First-principles data

HfZr4O10 (I4/mmm, #139) (-1.5% biaxial strain in the (001) plane) was studied in SCAN, where its hole conductivity effective mass (directional harmonic mean) equals 0.724 m_e.
Within DFT-PBEsol, CuSnSb2 (R3m, #160) is found to have a DOS within ~0.2 eV of EF of 0.380 states/eV per atom and an average Fermi velocity of 6.200 10⁵ m/s.
HfSn3O8 (Cmmm, #65) (at 3 GPa) was studied in DFT (r2SCAN), where its theoretical E_gap equals 1.7 eV.
Within RPBE, an isolated sheet of B3P2N is found to have a mean in-plane stiffness (2D Young's modulus) of 159.8 N/m.
PtPd2NiSi4 (Pm, #6) was studied in PET-OMat-S (machine-learned potential), where its bulk modulus B0 equals 155 GPa.
ZrNb2MoN4 (P-3m1, #164) was studied in PET-OMAD-S (machine-learned potential), where its cell volume per atom equals 11 Å3/atom.
baddeleyite TiO2 (at 16 GPa) was studied in DFT (r2SCAN), where its theoretical Eg (direct) equals 2.848 eV. Measurements on TiO2 (anatase, I41/amd) at ambient pressure find a smallest direct gap of 3.98 eV (experiment quoted from earlier work).
Sr2TiMnO6 (Fm-3m, #225) was studied in PBEsol+U (remark: not the ground state; doubtful), where its hole conductivity effective mass (directional harmonic mean) equals 1.073 m_e.
Within DFT-PBE, Zr2TiSnS8 (C2/m, #12) (+2.4% biaxial strain in the (100) plane) is found to have an energy relative to the unstrained structure of 4.936 meV per atom and a mean biaxial stress (tension positive) of 1.350 GPa.
Zn2GeSiN4 (P2_1, #4) was studied in DFT (LDA), where its cell volume per atom equals 11 Å3/atom.
Cd2MgS2Se (Imm2, #44) was studied in DFT-PBEsol, where its hole conductivity effective mass (directional harmonic mean) equals 0.380 m_e.
Ti2Nb3N5 (P-6m2) was studied in DFT-PBEsol (remark: doubtful: it includes the strain energy of another functional's geometry), where its ΔEf equals -1.4 eV/atom.
Within PET-OMat-S (machine-learned potential), WMoN2 (P6_3/mmc, #194) is found to have a bulk modulus B0 of 378 GPa.
Within PBE+U, Cs3VF8 (P6_3mc, #186) is found to have a cell volume per atom of 20 Å3/atom.
PbZnSe2 (R-3m, #166) (-2.4% biaxial strain in the (0001) plane) was studied in DFT-PBEsol, where its cell parameter a equals 3.891 Å, its c equals 20.48 Å, its theoretical density equals 7.987 g/cm^3, its average nearest-neighbor distance ⟨dNN⟩ equals 2.740 Å, its minimum first-shell distance around Se equals 2.648 Å and its first-shell Se bond distance (max.) equals 3.015 Å.
Ba3P (P6_3/mcm, #193) (at 6 GPa) was studied in DFT (LDA), where its theoretical E_gap equals 0.0 eV.
HfVO4 (Pc, #7) (+1% biaxial strain in the (001) plane) was studied in DFT-PBEsol, where its DOS within ~0.4 eV of EF equals 0.358 states/eV per atom, its spin polarisation of the electronic states near the Fermi level equals 97.75 %, its largest single-site spin moment (m_max) equals 0.766 μB, its energy relative to the unstrained structure equals 2.168 meV per atom and its mean biaxial stress (tension positive) equals 3.570 GPa.
Ca6BiPbN2 (Fm-3m, #225) was studied in DFT-PBEsol, where its minimum optical phonon frequency ω_min at the Γ point (imaginary modes negative) equals 70.13 cm-1.
Within DFT-PBE, AlB2-type HoB2 (-2% biaxial strain in the (0001) plane) is found to have a cell volume per atom of 11 Å3/atom. Measurements on unstrained HoB2 (P6/mmm) find a volume of 11.85 Å³/atom (diffraction).
Within DFT (LDA), an isolated sheet of WS2 (+1.5% biaxial strain in its plane) is found to have an energy relative to the unstrained structure of 7.017 meV per atom and an average in-plane stress (tensile positive) of 2.750 N/m.
NbW3S8 (P-6m2, #187) was studied in DFT (LDA) (remark: doubtful: it includes the strain energy of another functional's geometry), where its ΔEf equals -1.1 eV/atom.
NiSi2 (Fm-3m, #225) was studied in DFT-PBE, where its elastic stiffness constant C44 equals 69.46 GPa.
Within DFT (LDA), an isolated sheet of TiSnSSe3 (-2% uniaxial strain along a shortest lattice vector) (remark: doubtful) is found to have an energy relative to the unstrained structure of 3.588 meV per atom.
Within DFT (LDA), ZrNbSi2 (Pmmm) (on the lattice of ZrHfSi2) is found to have a DOS within ~0.2 eV of EF of 0.596 states/eV per atom and an average Fermi velocity of 4.872 10⁵ m/s.
Within DFT-PBEsol, La2TaSbO8 (Cm, #8) (+2% biaxial strain in the (010) plane, other dimensions held) is found to have an electron effective mass of 1.45 m_e.
Cr2Sb2Fe2O9 (P21/c) was studied in PBE+U, where its cell parameter a equals 6.063 Å, its cell length b equals 8.317 Å, its c equals 8.138 Å and its conventional unit-cell parameter β equals 90.10 degrees.
Within MEAM (force field), Ni (Im-3m) is found to have an energy relative to fcc of 160.7 meV per atom.
Within DFT-PBEsol, MnV2O4 (Fd-3m, #227) is found to have a magnetization M of 0.1 Bohr magnetons per atom. Experimentally, it has a saturation moment per atom of 0.293 μB (spinel).
Sn2Si6C7Ge (P3m1, #156) was studied in optB88-vdW (remark: doubtful), where its DOS within ~0.4 eV of EF equals 0.109 states/eV per atom.
Within Stillinger-Weber (force field), Cd6S3Se2Te (Cm, #8) (remark: without LO-TO splitting) is found to have a highest-frequency Γ mode without LO–TO splitting of 358 cm-1.
BiSbSeTe2 (R3m) was studied in HSE06@PBE (remark: doubtful: the gap is so narrow that the bands may be crossed or inverted), where its theoretical E_gap equals 0.0 eV.
Within DFT (LDA), Zr2TaNbN4 (Pmm2, #25) (+1% biaxial strain in the (001) plane) is found to have a DOS within ~0.2 eV of EF of 0.332 states/eV per atom.